r²SCAN predicts that MgSb2O6 in Cmmm has a volume of 11.3 A^3/atom. Experimentally, MgSb2O6 (P42/mnm) has a volume of 10.97 Å³/atom (diffraction).

GGA-PBE gives GaAl<sub>6</sub>As<sub>7</sub> in #160 (shear strain of +2.25% between the [0001] and [1-100] directions) an average nearest-neighbour interatomic distance of 2.476 Å, a min. As–1NN distance of 2.473 Å and a distance from As to its farthest first-shell neighbor of 2.492 Å.

GGA-PBE gives CoVTe4 in Cmmm (remark: doubtful: it includes the strain energy of another functional's geometry) a formation energy from the elements of -0.04 eV per atom.

WC gives InAlN2 in R3m (at 1.5 GPa) a volume of 13.0 A^3/atom.

LDA predicts that Al<sub>2</sub>InN<sub>3</sub> in #164 has an electron band mass of 0.41 m₀.

GGA-PBEsol gives Al2PAs in P3m1 (+1.5% biaxial strain in the (0001) plane, other dimensions held) a static relative permittivity of 11.3.

GGA-PBE predicts that WO3 in Pm-3m (-0.5% biaxial strain in the (001) plane) has a wavenumber of the lowest-lying optical phonon at the Brillouin zone centre (negative if imaginary) of -290.2 1/cm.

rev-vdW-DF2 predicts that ZnSiN2 in P-6m2 (on the lattice of ZnGeN2) has an average nearest-neighbour interatomic distance of 1.904 Å and an average distance from the Si site to its 3 nearest neighbors of 1.904 Å.